Experimentally, unstrained InCuSe2 (I-42d) has a highest zone-centre phonon of 212 cm⁻¹ (unpolarised far-infrared reflectivity). PET-OMat-S (machine-learned potential) gives CuAu-type InCuSe2 ([001] axis strained by +3%, remaining dimensions unchanged) (remark: without LO-TO splitting) a highest optical phonon frequency at Γ of 192 cm^-1.